{"compound": "AlGaS2", "space_group": "Cm", "method": "TASK", "harmonic average of the effective mass of holes over crystal directions [mₑ]": 0.809}
{"compound": "FePt12In3", "space_group": "P4/mmm", "method": "DFT (r2SCAN)", "magnetic moment [μB per atom]": 0.32}
{"compound": "ZnCo", "space_group": "Pmmn", "method": "HISS", "remark": "doubtful: it relaxed to a cell whose proportions differ from the given one's by over 8%", "lowest Γ-point phonon frequency excluding acoustic modes (imaginary reported as negative) [cm-1]": -149.6}
{"compound": "Cs4Li2PBi", "space_group": "Amm2", "method": "DFT-LDA", "E_form [eV/atom]": -0.56}
{"compound": "RuIn3", "space_group": "P42/mnm", "system": "+3% biaxial strain in the (110) plane", "method": "hybrid DFT (HSE06)", "cell parameter a [Å]": 7.051, "c-axis length [Å]": 7.483, "density [g cm⁻³]": 7.962, "average nearest-neighbor distance [Å]": 2.694, "d_min(Ru–first shell) [Å]": 2.616, "maximum first-shell bond length around ruthenium [Å]": 3.178, "measured": "unstrained RuIn3 (P42/mnm): a = 7.003, c = 7.247 Å (diffraction)"}
{"compound": "CIN", "space_group": "Pmmn", "method": "SevenNet-l3i5+D3(BJ) (machine-learned potential)", "remark": "doubtful: it relaxed to a cell whose proportions differ from the given one's by over 8%; without LO-TO splitting", "highest phonon wavenumber at q = 0 (without LO–TO splitting) [cm-1]": 2169, "measured": "CIN (R3m): highest zone-centre phonon = 2172 cm⁻¹ (78 K, Raman)"}
{"compound": "Sn2ZrSe3S3", "space_group": "R3", "method": "HSE06+D3(BJ)", "calculated band-gap energy [eV]": 1.10}
{"compound": "Mo5Ni2", "space_group": "C2/m", "system": "at 3 GPa", "method": "HISS", "calculated band-gap energy [eV]": 0.00}
{"compound": "VCa2O4", "space_group": "I4/mmm", "method": "DFT (r2SCAN)", "mean density of states in a window of roughly ±0.2 eV centred on EF [states/eV per atom]": 0.271, "spin polarization near the Fermi level [%]": 93.05, "Voigt–Reuss–Hill shear modulus [GPa]": 87.99, "Young's modulus E in the Hill approximation [GPa]": 223.8, "elastic stiffness constant C11 [GPa]": 302.1, "elastic stiffness constant C12 [GPa]": 78.86}
{"compound": "AlInPSb", "space_group": "P21/m", "method": "DFT (r2SCAN)", "d_min(Al–first shell) [Å]": 2.388, "maximum first-shell bond length around aluminum [Å]": 2.536}
{"compound": "PbGe7SeTe7", "space_group": "Cm", "system": "uniaxial [100] strain of -4.5%", "method": "SevenNet-0 (machine-learned potential)", "V/N [A^3/atom]": 28.9}
{"compound": "FeK2Se2", "space_group": "Ibam", "method": "HISS", "remark": "doubtful: it relaxed to a cell whose proportions differ from the given one's by over 8%", "calculated band-gap energy [eV]": 2.13}
{"compound": "RuTi3Al4", "space_group": "P4/mmm", "method": "hybrid DFT (HSE06)", "elastic stiffness constant C33 [GPa]": 167.3, "elastic stiffness constant C44 [GPa]": 124.4, "ν_VRH": 0.274, "polycrystalline P-wave velocity [km/s]": 7.101, "polycrystalline shear wave velocity [km/s]": 3.960, "Debye temperature from elastic constants [K]": 528.6}
{"compound": "Fe5ZrTi4", "space_group": "P4/mmm", "system": "fixed Hf4ZrFe5 cell", "method": "DFT (PBEsol)", "magnetic moment [μB per atom]": 0.02}
{"compound": "Nb2NiPt", "space_group": "P2/m", "system": "+1.5% biaxial strain in the (001) plane, other dimensions held", "method": "DFT-LDA", "mean density of states in a window of roughly ±0.2 eV centred on EF [states/eV per atom]": 1.013}
{"compound": "Tl2VSCl5", "space_group": "I4mm", "system": "+3% biaxial strain in the (001) plane, other dimensions held", "method": "HSE12", "calculated band-gap energy [eV]": 2.52}
{"compound": "In6IrO12", "space_group": "R-3", "system": "uniaxial [0001] strain of +1%", "method": "DFT (PBEsol)", "V/N [A^3/atom]": 12.3}
{"compound": "HgPb4S5", "space_group": "R-3m", "method": "DFT (r2SCAN)", "remark": "doubtful", "electron band mass [mₑ]": 0.25}
{"compound": "LaMg4Sr3", "space_group": "P4/mmm", "method": "PET-OMat-S (machine-learned potential)", "elastic stiffness constant C44 [GPa]": 20.87, "ν_VRH": 0.233, "polycrystalline P-wave velocity [km/s]": 3.688, "polycrystalline shear wave velocity [km/s]": 2.177, "Debye temperature from elastic constants [K]": 219.5}
{"compound": "Cu2C3S3", "space_group": "P-1", "system": "at 3 GPa", "method": "DFT (PBEsol)", "mean density of states in a window of roughly ±0.4 eV centred on EF [states/eV per atom]": 0.205}
{"compound": "Ni2PdCuIn8", "space_group": "P422", "method": "PET-OMat-S (machine-learned potential)", "Voigt–Reuss–Hill shear modulus [GPa]": 15.79, "Young's modulus E in the Hill approximation [GPa]": 44.13, "elastic stiffness constant C11 [GPa]": 98.80, "elastic stiffness constant C12 [GPa]": 67.44, "elastic stiffness constant C13 [GPa]": 58.52, "elastic stiffness constant C33 [GPa]": 82.46}
{"compound": "ZnK2Rb2P2", "space_group": "R-3m", "system": "uniaxial [1-100] strain of +1.2%", "method": "DFT-LDA", "calculated band-gap energy [eV]": 0.86}
{"compound": "V3S4Se2", "space_group": "P3m1", "method": "MS0", "mean density of states in a window of roughly ±0.2 eV centred on EF [states/eV per atom]": 0.114, "spin polarization near the Fermi level [%]": 87.76, "largest atomic spin magnetic moment [μB]": 1.099}
{"compound": "C8H9FN2O3", "space_group": "P-1", "method": "HSE03+SOC", "remark": "doubtful", "electron band mass [mₑ]": 3.80}
{"compound": "WIr3Ni4", "space_group": "I4/mmm", "method": "DFT (r2SCAN)", "mean density of states in a window of roughly ±0.2 eV centred on EF [states/eV per atom]": 0.927}
{"compound": "SrBi4O6Br2", "space_group": "I4/mmm", "method": "rVV10", "lowest Γ-point phonon frequency excluding acoustic modes (imaginary reported as negative) [cm-1]": 22.27}
{"compound": "Co3RhTi4", "space_group": "P4/mmm", "system": "fixed Sc4RhCo3 cell", "method": "PBEsol+SOC", "magnetic moment [μB per atom]": 0.41}
{"compound": "Rb2AgAuH6", "space_group": "I4/mmm", "method": "RPA@r²SCAN", "remark": "doubtful: it includes the strain energy of another functional's geometry", "E_form [eV/atom]": -0.07}
{"compound": "ZrAgCu2LiSe4", "space_group": "P-42m", "system": "+4.5% shear, axes [001] and [100]", "method": "GLLB-SC", "calculated band-gap energy [eV]": 2.56}
{"compound": "Al3CoSc3Ge2", "space_group": "P-62m", "method": "DFT (PBEsol)", "bulk modulus K [GPa]": 110}
{"compound": "GaAgP2SeS5", "space_group": "P1", "method": "TASK", "remark": "doubtful", "harmonic average of the effective mass of holes over crystal directions [mₑ]": 1.134}
{"compound": "Ge3SiC2", "space_group": "Imm2", "method": "DFT (PBEsol)", "V/N [A^3/atom]": 15.4}